* USc6C6 [R-3]: DFT-r2SCAN bulk modulus 132 GPa
* orthorhombic MgHf3Zn2Al18 [Pmm2, #25]: DFT-r2SCAN bulk modulus 100 GPa
* hexagonal WOs3Ir3 [P63/m, #176]: DFT-r2SCAN bulk modulus 397 GPa
* monoclinic KBa4Sr3Bi3Te3 [P21/m, #11]: r2SCAN+rVV10 bulk modulus 27 GPa
* cubic Zr5Nb3N8 [Im-3m, #229]: DFT-r2SCAN bulk modulus 284 GPa
* orthorhombic Mg2Pd5Te [Pbam, #55]: DFT-r2SCAN bulk modulus 125 GPa
* cubic copper oxyselenite: r2SCAN+U bulk modulus 69 GPa; vs measured: bulk modulus = 74.8 GPa (cubic, quoted from earlier high-pressure experiment)
* hexagonal LaNi2Zn3 [P6/mmm, #191]: DFT-r2SCAN bulk modulus 105 GPa
* orthorhombic Ba2NbVC2N2 [Pmma, #51]: DFT-r2SCAN bulk modulus 108 GPa
* Ba2SrFe2TiO8 [P4/mmm]: r2SCAN+U bulk modulus 145 GPa
* orthorhombic CaAuTlIn [Pmma, #51]: DFT-r2SCAN bulk modulus 55 GPa
* Sc2S3 [R-3m]: r2SCAN+D4 bulk modulus 37 GPa
* Fe6RhPd3 [C2/m]: DFT-r2SCAN bulk modulus 179 GPa
* tetragonal TaW4 [I4/mmm, #139]: DFT-r2SCAN bulk modulus 295 GPa
* RbIn4As3S2 [P-4m2]: r2SCAN+rVV10 bulk modulus 44 GPa
* tetragonal Sc2Ti3C2N3 [I4/mmm, #139]: DFT-r2SCAN bulk modulus 244 GPa